WZnO4 (No. 14) by WC (remark: doubtful: the cells may differ in a second way, such as a distortion that only some of them made, so their differences needn't come from the stated change) -> calculated bandgap energy 1.0 eV
Zn2Rh5Ti (No. 139), (1 0 0) slab, 9.8 Å film by HSE -> calculated bandgap energy 0.0 eV
CoLaC (No. 14), (0 1 0) slab, 12.5 Å film by HSE12s+SOC -> calculated bandgap energy 0.0 eV
ZnNiCoTi (No. 216) by GGA-PBEsol -> calculated bandgap energy 0.0 eV
Ti2ScKO6 (No. 15), (0 0 1) slab, 11.7 Å film by HSE -> calculated bandgap energy 5.1 eV
Mo3W2Nb4 (No. 164), (11-20) slab, 4.5 Å film by HSE -> calculated bandgap energy 0.0 eV
In3Zr5, (110) surface slab, about 8 Å thick ({101} on the underlying tetragonal axes), with Ga for the outermost In by HSE -> calculated bandgap energy 0.0 eV
AgMnBr3 (C2/m) by HSE -> calculated bandgap energy 3.3 eV
Ga2S2Te (R-3m), sheet, 1 layer by rVV10 -> calculated bandgap energy 0.0 eV
Sc3GeS2 (No. 164), (11-20) slab, 7.4 Å film by HSE12+SOC -> calculated bandgap energy 0.0 eV
Rb4SeTe (R-3m) by r²SCAN -> calculated bandgap energy 2.2 eV
CsPbCl2Br (P4/mbm), (100) surface, 7.7 Å film by HSE -> calculated bandgap energy 3.6 eV; vs experimental value: bulk CsPbCl2Br (alloy, Pnma): band gap = 2.88 eV